Compound; Space group; Case; Functional; Remark; Result; expt.
ZrSc7Bi4; No. 121; -; r²SCAN+SOC; -; ΔE_f -0.62 eV per atom; -
PbZnSe2; No. 8; on the lattice of CdZnSe2; hybrid DFT (HSE06); -; lowest zone-center optical phonon frequency (negative if imaginary) 39.91 cm^-1; -
NiSiP; No. 216; on the lattice of NiAlP; r²SCAN+rVV10; -; "electronic density of states near the Fermi level (within about 0.2 eV) 0.520 states/eV per atom; avg. Fermi velocity v_F 5.715 10⁵ m/s; largest atomic spin magnetic moment 0.000 Bohr magnetons; ħω_p (directional average) 6.157 eV; orientation-averaged ρλ product 8.349 10⁻¹⁶ Ω m²"; -
KRbPdH2; No. 63; -; DFT (r2SCAN); -; average distance from K to its 5 nearest neighbors 2.950 Å; -
wurtzite-derived Mg2SbN3; Cmc21; -; r²SCANh; -; computed minimum vertical band gap 2.644 eV; -
Ge2BiNbO6; No. 146; -; N12-SX; -; computed energy gap 2.75 eV; -
ZrCoZn; No. 63; +0.8% uniaxial strain along [001]; DFT (LDA); -; volume per atom 14.5 Å3/atom; -
NaTlI2; No. 160; -; DFT-PBEsol; without LO-TO splitting; maximum zone-center phonon frequency (no LO-TO splitting) 126 cm^-1; -
stannic bromide; No. 215; -; r²SCAN+D3(BJ); -; volume per atom 36.4 Å3/atom; SnBr4 (P21/c): volume = 38.96 Å³/atom (diffraction)
In3GaP3As; No. 8; -1.2% biaxial strain in the (001) plane; DFT (r2SCAN); -; lowest zone-center optical phonon frequency (negative if imaginary) 49.02 cm^-1; -
Cu2Al3; P-3m1; -; r²SCAN+D3(BJ); -; electronic density of states near the Fermi level (within about 0.2 eV) 0.210 states/eV per atom; -
Cd3HgZn2Te6; No. 8; -; hybrid DFT (HSE06); -; lowest zone-center optical phonon frequency (negative if imaginary) 27.31 cm^-1; -
Ti3Ir2Pt; No. 123; +2.4% biaxial strain in the (001) plane; DFT-PBEsol; without LO-TO splitting; maximum zone-center phonon frequency (no LO-TO splitting) 302 cm^-1; -
NaGaSeTe; No. 24; -; MN12-SX; -; computed energy gap 2.56 eV; -
In3AlP2; No. 72; -; hybrid DFT (HSE06); -; computed energy gap 0.00 eV; -
Mo2RuAl9; No. 149; -; PET-MAD-S 1.6 (machine-learned potential); -; "c44 93.68 GPa; Voigt-Reuss-Hill Poisson ratio ν_VRH 0.255; longitudinal wave velocity of the polycrystalline aggregate 7.007 km/s; polycrystalline shear wave velocity 4.017 km/s; Debye temperature (elastic) 540.2 K"; -
Pb4SiGe3; No. 25; -; DFT (r2SCAN); without LO-TO splitting; maximum zone-center phonon frequency (no LO-TO splitting) 397 cm^-1; -
HfTa3Nb4; No. 123; -; PET-OMat-S (machine-learned potential); -; "c44 10.88 GPa; Voigt-Reuss-Hill Poisson ratio ν_VRH 0.449; longitudinal wave velocity of the polycrystalline aggregate 3.853 km/s; polycrystalline shear wave velocity 1.169 km/s; Debye temperature (elastic) 149.4 K"; -
Mg2LaHgP3; No. 194; -; CAM-B3LYP; -; volume per atom 24.2 Å3/atom; -
gamma-H4NBr; -; -; rVV10; without LO-TO splitting; maximum zone-center phonon frequency (no LO-TO splitting) 3139 cm^-1; H4NBr (phase II, disordered cubic (CsCl type), P-43m): highest zone-centre phonon = 3135 cm⁻¹ (single crystal, 300 K, F2 N-H stretch (nu3), highest Raman-active fundamental, Raman scattering)
La2Zn2AsSbO2; No. 99; +2.4% biaxial strain in the (001) plane; DFT (r2SCAN); -; volume per atom 20.7 Å3/atom; -
Na2LiS3; No. 8; -; DFT-PBEsol; -; "polycrystalline shear wave velocity 2.223 km/s; Debye temperature (elastic) 266.1 K"; -
MgAuAl; F-43m; -; DFT-PBEsol; -; volume per atom 19.6 Å3/atom; -
VNiSi; No. 74; -; BEEF-vdW; -; electronic density of states near the Fermi level (within about 0.2 eV) 0.848 states/eV per atom; -